Computed values

We ran HSE06 hybrid DFT on Sr3Ru2O7 (space group I4/mmm) (+1.8% shear strain between [110] and [001]) and found that its calculated energy gap is 0.0 eV.
We ran HSE06 hybrid DFT on WCrPd6 (space group Pmm2) (constrained to the WCrNi6 lattice) and found that its calculated energy gap is 0.0 eV.
We ran MS2 on CO2 (space group Pa-3) (at 2 GPa) and found that its calculated energy gap is 7.5 eV.
When BaPb2Te3 (space group P-3m1) is calculated with AM05, the calculated energy gap is 1.2 eV.
When Ge2Ga2Te5 (space group P-3m1) (+1% biaxial strain parallel to (0001), zero out-of-plane strain) is calculated with DFT-LDA, the calculated energy gap is 0.0 eV.
We ran PBEsol+DMFT on Mg2Fe2Ge2N (space group C2/m) (biaxial ε∥ = +1.5%, (010) plane) and found that its calculated energy gap is 0.0 eV.
Measurements on GaCuO2 (R-3m) find a band gap of 2.55 eV (powder, optical absorption). We ran HSE06 hybrid DFT on delafossite GaCuO2 (space group R-3m) and found that its calculated energy gap is 2.4 eV.
When Ca2TiO4 (space group I4/mmm) is calculated with DFT-LDA, the calculated energy gap is 1.9 eV.
Measurements on unstrained CrB2 (P6/mmm) find a band gap of 0 eV (a metal, no gap). When CrB2 (space group R-3m) (biaxial ε∥ = -1.2%, (10-10) plane) is calculated with HSE06 hybrid DFT, the calculated energy gap is 0.0 eV.
When unstrained VO2 (monoclinic, P21/c) is measured, the band gap is 0.7 eV (low-temperature semiconducting phase). When VO2 (space group Pa-3) (on the lattice of SnO2) is calculated with r2SCAN meta-GGA, the calculated energy gap is 0.0 eV.
We ran HSE06 hybrid DFT on CdZn2Se3 (space group P3m1) (on the lattice of CdZn2S3) and found that its calculated energy gap is 2.1 eV.
When Gd2Co2B3C (space group P1) (under 6 GPa) is calculated with HSE06 hybrid DFT, the calculated energy gap is 0.0 eV.